Calculated properties

- HfZr2CN2 (space group P3m1, No. 156): PBE near-Fermi-level density of states (DOS, window half-width ≈ 0.2 eV) 0.291 states/eV per atom
- B1 CaS, at a pressure of 2 GPa: PBEsol second-order elastic constant C44 33.85 GPa, Poisson's ratio (Voigt–Reuss–Hill average) 0.236, polycrystalline longitudinal sound velocity 6.855 km s⁻¹, speed of sound (shear waves, polycrystal) 4.029 km s⁻¹, Debye temperature from elastic constants 476.4 K
- ordered Sc0.5Ga0.5N (space group Cm, No. 8): PBEsol (remark: doubtful: the cell and its end members may not have kept one structure) E_mix (ref. GaN and ScN, both P63mc) 150.5 meV atom⁻¹
- Mg4Ag4Bi3Sb (space group P-43m, No. 215): PET-OMAD-S (machine-learned potential) V/N 23.9 A^3/atom
- NbAl (space group I41/amd, No. 141): PET-OMAD-S (machine-learned potential) Hill shear modulus 56.47 GPa, VRH-averaged elastic modulus E 148.6 GPa, second-order elastic constant C11 185.6 GPa, second-order elastic constant C12 145.9 GPa, second-order elastic constant C13 71.23 GPa, second-order elastic constant C33 261.7 GPa
- InTe-II, at a pressure of 8 GPa: PBEsol dimensionless electron–phonon coupling λ_el-ph 0.431, electron mean free path at 300 K 11.53 nm; vs measured: InTe (cubic rocksalt, Fm-3m) at ambient pressure: electron–phonon coupling constant 0.63 (by McMillan's formula, specific heat with McMillan formula)
- delta′-NbN, biaxial ε_∥ = -2.4%, (0001) plane: r2SCAN phonon-limited in-plane resistivity ρ_ab at 300 K 19.39 μΩ·cm, phonon-limited electrical resistivity ρ_c at 300 K 15.55 μΩ·cm, dimensionless electron–phonon coupling λ_el-ph 0.160, electron mean free path at 300 K 17.89 nm; vs measured: unstrained NbN (cubic, Fm-3m): resistivity 58 μΩ cm; unstrained NbN (phase not stated): resistivity 58 μΩ cm, electron–phonon coupling constant 0.95 (femtosecond pump-probe reflectivity)
- BAs (space group P-6m2, No. 187): GFN1-xTB (tight binding) (remark: doubtful) electron effective mass 0.75 m_0
- antifluorite K2S, at a pressure of 1.5 GPa: PET-MAD-S 1.6 (machine-learned potential) V/N 31.5 A^3/atom; vs measured: K2S (Fm-3m) at ambient pressure: volume 33.65 Å³/atom (diffraction)
- NaTl-type LiGa, -3% biaxial strain in (001), no Poisson relaxation: MACE-MPA-0 (machine-learned potential) (remark: without LO-TO splitting) highest-frequency Γ mode without LO–TO splitting 364 cm⁻¹
- periclase (MgO), +4.5% shear, axes [110] and [001]: PBE0@PBE calculated bandgap energy 6.96 eV; vs measured: unstrained MgO (magnesia, Fm-3m): band gap 7.8 eV
- rock-salt SrO (space group Fm-3m): PBE polycrystalline longitudinal sound velocity 5.688 km s⁻¹, speed of sound (shear waves, polycrystal) 3.360 km s⁻¹, Debye temperature from elastic constants 426.6 K; vs measured: longitudinal speed of sound 5.77 km/s (rock salt, polycrystal), transverse speed of sound 3.423 km/s (rock salt, single crystal, 298 K, Hill average from single-crystal constants, ultrasonic pulse), Debye temperature 438.5 K (rock salt, 296 K, from elastic constants, Hill average of single-crystal elastic constants, ultrasonic pulse)
- BaCu2Se2 (space group I4/mmm), -1% biaxial strain in the (001) plane: r2SCAN ε_zz (z normal to the (001) plane) 0.868 %
- hcp Zn (space group P63/mmc), -2.4% biaxial strain in the (0001) plane: PBE c-axis resistivity scaling figure of merit (ρ_0λ) 8.480 10⁻¹⁶ Ω m²
- face-centered cubic Hf: PBEsol V/N 21.6 A^3/atom; vs measured: Hf (P63/mmc): volume 22.35 Å³/atom (diffraction)
- CaAlSiH (space group P3m1, No. 156), biaxial ε_∥ = -2%, (0001) plane: revPBE+D3(BJ) V/N 15.8 A^3/atom
- fluorite CaF2, biaxial ε_∥ = -3%, (001) plane: HSE06 calculated direct gap E_g,dir 9.860 eV; vs measured: unstrained CaF2 (fluorite, Fm-3m): smallest direct gap 11.7 eV (single crystal, Γ15-Γ1 interband transition, above exciton peak, reflection spectra)
- cuprite Cu2O, at a pressure of 4 GPa: r2SCAN hole effective mass (harmonic mean over directions) 0.396 m_0; vs measured: Cu2O (Pn-3m) at ambient pressure: hole mass 0.58 m_e (cyclotron resonance)
- TaNbN2 (space group P-3m1): r2SCAN lowest Γ-point phonon frequency excluding acoustic modes (imaginary reported as negative) 103.6 cm⁻¹
- Mo2NP (space group P-6m2, No. 187): r2SCAN ρ_0λ within the basal plane 11.99 10⁻¹⁶ Ω m², c-axis resistivity scaling figure of merit (ρ_0λ) 6.942 10⁻¹⁶ Ω m²
- L10 TiAl: PBEsol resistivity ρ at 300 K 19.7 μΩ·cm; vs measured: TiAl (phase not stated): resistivity 48.5 μΩ cm (fused sample)
- ordered Sc0.5In0.5N (space group P3m1, No. 156): PBE (remark: doubtful) hole effective mass (harmonic mean over directions) 0.549 m_0
- B2NAs (space group P-4m2, No. 115), at a pressure of 6 GPa: PBEsol V/N 9.2 A^3/atom
- rock-salt ZrN (space group Fm-3m), -2% biaxial strain in the (001) plane: PBEsol calculated bandgap energy 0.00 eV; vs measured: unstrained ZrN (Fm-3m): band gap 0 eV (a metal, no gap)